Calculated properties

Sr3MnGe5O14 [P321]
functional: DFT (r2SCAN)
max. atomic spin moment m$_s$: 4.530 μB

ordered Hf$_{0.25}$Zr$_{0.75}$O$_2$ [C2/m]
functional: DFT-PBEsol
computed minimum direct band gap: 3.627 eV

MoTaTe$_4$ [P$\bar{6}$m2]
functional: optB88-vdW
cell volume per atom: 28.1 Å3/atom

PtNi$_5$ [Pmmm]
functional: DFT-PBE
magnetic moment per atom: 0.60 Bohr magnetons per atom

CsAlBrF$_2$ [Imm2]
functional: AM05
computed band-gap energy: 2.88 eV

Ni$_3$Cu$_5$ [Cm], biaxial ε$_∥$ = +0.75%, (001) plane
functional: DFT-PBEsol
longest Cu–neighbour distance in the first coordination sphere: 2.531 Å
relative change in the (001) interplanar spacing: -0.831 %

ordered VSi$_{0.5}$Ge$_{0.5}$ [Pmmm]
functional: DFT (r2SCAN)
remark: doubtful
mean Fermi speed: 4.381 10⁵ m/s

ordered W$_{0.5}$Mo$_{0.5}$Al$_5$ [P312], sheared by +6.75% between the [11$\bar{2}$0] and [1$\bar{1}$00] axes
functional: EAM (force field)
total energy per atom referenced to zero strain: 5.503 meV atom⁻¹
shear stress: 1.500 GPa

YBaCuFeO$_5$ [P4mm], biaxial ε$_∥$ = -1%, (001) plane
functional: DFT-PBE
density of electronic states g(E) within roughly 0.2 eV on either side of the Fermi level: 0.190 states/eV per atom
max. atomic spin moment m$_s$: 3.285 μB
total energy per atom referenced to zero strain: 2.819 meV atom⁻¹

BN [Fmm2], uniaxial [010] strain of -2%
functional: vdW-DF-cx
total energy per atom referenced to zero strain: 0.614 meV atom⁻¹
σ (uniaxial, tension positive): -1.270 GPa

FeGa$_3$ [P4$_2$/mnm], biaxial ε$_∥$ = +2%, (001) plane
functional: LAK
computed minimum direct band gap: 1.096 eV

ScBiSe$_2$Te [R3m]
functional: r²SCAN+rVV10
computed minimum direct band gap: 1.272 eV

Hg2SeTe [P3m1], +2.4% uniaxial strain along [11-20], other dimensions held
functional: DFT (LDA)
total energy per atom referenced to zero strain: 3.697 meV atom⁻¹
σ (uniaxial, tension positive): 1.583 GPa

GeV$_3$C$_3$Sn [Pmm2], 2 GPa
functional: DFT-PBEsol
longest C–neighbour distance in the first coordination sphere: 2.133 Å
(V − V$_0$)/V$_0$: -1.392 %

Ni2CuInBi [P3m1], on the lattice of Ni2AuInBi
functional: DFT-PBEsol
density of electronic states g(E) within roughly 0.2 eV on either side of the Fermi level: 0.371 states/eV per atom

TiRuTe [F-43m], +3% biaxial strain in the (111) plane
functional: DFT-PBEsol
hole effective mass m$_h$* harmonically averaged over directions: 0.577 m_e
total energy per atom referenced to zero strain: 22.87 meV atom⁻¹
average in-plane stress (σ$_{xx}$ + σ$_{yy}$)/2 (tensile > 0): 6.312 GPa

ordered Sn$_{0.5}$Si$_{0.125}$Ge$_{0.375}$ [P3m1], biaxial ε$_∥$ = +3%, (0001) plane
functional: PET-MAD-S 1.6 (machine-learned potential)
total energy per atom referenced to zero strain: 16.48 meV atom⁻¹
average in-plane stress (σ$_{xx}$ + σ$_{yy}$)/2 (tensile > 0): 2.977 GPa

TiTaSiGe [Pmmm]
functional: vdW-DF-cx
density of electronic states g(E) within roughly 0.2 eV on either side of the Fermi level: 0.516 states/eV per atom

Ga₃TeSeS, atomically thin sheet
functional: DFT (LDA)
valence band maximum below the vacuum level: 5.68 eV

beta-Ti$_3$Au, biaxial ε$_∥$ = -2%, (001) plane
functional: DFT (r2SCAN)
cell volume per atom: 16.0 Å3/atom
observed: unstrained Ti3Au (Pm-3n): volume 16.54 Å³/atom (diffraction)

ordered Ge$_{0.5}$Si$_{0.5}$O$_2$ [F$\bar{4}$3m]
functional: DFT-PBE
cell volume per atom: 19.3 Å3/atom

MnCuCd$_2$ [P4/mmm]
functional: MACE-MPA-0 (machine-learned potential)
remark: without LO-TO splitting
highest phonon wavenumber at q = 0 (without LO–TO splitting): 183 cm-1

ordered Hf$_{0.25}$Zr$_{0.25}$Ti$_{0.5}$Se$_2$ [P422]
functional: MACE-MPA-0 (machine-learned potential)
cell volume per atom: 23.1 Å3/atom

ScGaAl2N4 [Cm], +2.4% biaxial strain in the (010) plane
functional: DFT-PBE
static dielectric constant ε$_0$: 11.3